Computed values

Compound	Space group	System	observed	Method	Remark	Volume [Å³/atom]
AgCuTi2	P3m1	-	-	DFT-r2SCAN	-	16.1
AlW₂Ti	No. 123	-	-	AM05	-	15.4
antifluorite rubidium sulfide	No. 225	+0.75% strain applied along the [001] axis	unstrained Rb2S (Fm-3m): volume 37.31 Å³/atom (diffraction)	DFT-r2SCAN	-	39.3
Al	Fm-3m	-1% biaxial strain in the (110) plane	unstrained Al (Fm-3m): volume 16.41 Å³/atom (diffraction)	PBE+D3(BJ)	doubtful: the k-mesh, or the interpolation on it, may be too coarse	15.7
CdBeSSe	No. 156	-	-	PET-OMat-S (machine-learned potential)	-	21.5
rock-salt potassium bromide	No. 225	P = 3 GPa	KBr (Fm-3m) at ambient pressure: volume 35.69 Å³/atom (diffraction)	DFT-PBE	-	32.3
MoNi	No. 221	-	-	optB88-vdW	-	13.4
indium nitride	-	+3.6% (0001) biaxial strain	unstrained InN (P63mc): volume 15.39 Å³/atom (diffraction)	DFT-PBE	-	16.8